Computed values

Q: What does DFT (PBEsol) give for InGa3P4 (P3m1, #156) (same cell size and shape as InGa3As4)?
A: The harmonic mean of the directional hole effective masses is 0.159 mₑ.

Q: What does DFT (r2SCAN) give for TiV3O8 (P2/m, #10) (under 15 GPa pressure)?
A: The magnetic moment per atom is 0.25 μB per atom.

Q: What does SevenNet-l3i5 (machine-learned potential) give for Lu2C2O7 (C2/m)?
A: The cell volume per atom is 10.5 A^3/atom.

Task: estimate the PBE0@PBE result for Ga5AlP6 (Cm, #8) ((001)-plane biaxial strain: -2%).
Answer: calculated E_gap 2.69 eV

Q: What does DFT (PBE) give for HfTiSn2S8 (C2/m, #12)?
A: The cell volume per atom is 23.3 A^3/atom.

Task: estimate the DFT (r2SCAN) result for SiWO5 (Pm) (remark: doubtful: it includes the strain energy of another functional's geometry).
Answer: formation energy from the elements -2.32 eV atom⁻¹

Task: estimate the HSE06@PBE result for löllingite-type ruthenium diarsenide ((001)-plane biaxial strain: +1%).
Answer: calculated E_gap 0.96 eV
In experiments on unstrained RuAs2 (Pnnm), the optical gap is 0.8 eV (300 K, direct, approximate).

Task: estimate the DFT (PBE) result for a 2D sheet of MnNiCl4 (same cell size and shape as CdNiCl4).
Answer: magnetic moment per atom 1.17 μB per atom

Q: What does PBE+U give for ScCuMn3O8 (P63mc)?
A: The maximum site-projected spin moment is 3.350 Bohr magnetons.

Task: estimate the DFT (PBEsol) result for MgCd2ZnO4 (P3m1, #156) ((10-10)-plane biaxial strain: +1.2%).
Answer: strain energy 1.627 meV per atom and mean in-plane normal stress in the tension-positive convention 1.767 GPa

Task: estimate the vdW-DF-cx result for NiPS3 (C2/m).
Answer: maximum site-projected spin moment 1.005 Bohr magnetons
In experiments on NiPS3 (C2/m), the ordered moment is 1.05 μB (monoclinic layered honeycomb, for Ni, quoted from earlier experiment).

Task: estimate the PET-MAD-S 1.6+D3(BJ) (machine-learned potential) result for SrF2 (Pmc21).
Answer: ΔE vs. fluorite phase 227.5 meV per atom

Task: estimate the SevenNet-0 (machine-learned potential) result for ErCoMnSi2 (I-4m2, #119) (remark: not the ground state).
Answer: G_Hill 51.87 GPa, VRH-averaged elastic modulus E 138.1 GPa, C11 187.0 GPa, C12 103.2 GPa, C13 114.2 GPa and C33 192.7 GPa

Task: estimate the DFT (PBEsol) result for TiWCo4 (Pmma, #51).
Answer: magnetic moment per atom 0.21 μB per atom

Task: estimate the PET-OMat-S (machine-learned potential) result for rhodium germanide (F-43m, #216).
Answer: relative total energy (Pm-3m phase taken as zero) 294.8 meV per atom

Q: What does AM05 give for ThPt2Si2 (I4/mmm) (remark: doubtful: it includes the strain energy of another functional's geometry)?
A: The formation energy from the elements is -1.10 eV atom⁻¹.

Q: What does DFT (PBE) give for PbCdSe2 (R-3m, #166)?
A: The cell parameter a is 4.229 Å, the c-axis length is 20.66 Å, the density is 7.435 g cm⁻³ and the average distance from each atom to its closest neighbor is 2.941 Å.

Q: What does SevenNet-l3i5 (machine-learned potential) give for WTiCN (P-3m1) (+0.75% biaxial strain in the (0001) plane)?
A: The strain energy is 2.120 meV per atom and the mean in-plane normal stress in the tension-positive convention is 4.357 GPa.

Q: What does DFT (PBEsol) give for Co3In2Bi2 (C2/m, #12)?
A: The cell volume per atom is 18.4 A^3/atom.

Task: estimate the TPSS result for MgCdW2O8 (P2, #3) (same cell size and shape as MgZnW2O8).
Answer: calculated min. direct gap 3.095 eV

Task: estimate the DFT-LDA result for GaAl2P3 (Cc).
Answer: harmonic mean of the directional hole effective masses 0.288 mₑ

Task: estimate the DFT (PBE) result for rubidium hexafluoroarsenate (R-3, #148).
Answer: calculated min. direct gap 5.039 eV

Task: estimate the rigid-ion Morse (force field) result for BaSrZrTiO6 (Pmmm, #47) (-1.6% uniaxial strain parallel to [010]).
Answer: cell volume per atom 13.4 A^3/atom

Task: estimate the r²SCAN+D3(BJ) result for titanium tetrabromide (C2/c, #15) ((001)-plane biaxial strain: +2.4%).
Answer: cell parameter a 12.57 Å, b-axis length 7.720 Å, c-axis length 6.273 Å, density 4.009 g cm⁻³, average distance from each atom to its closest neighbor 2.414 Å and shortest Ti–neighbor distance in the first coordination shell 2.345 Å
As measured, unstrained TiBr4 (Pa-3) has a density of 3.3 g/cm³.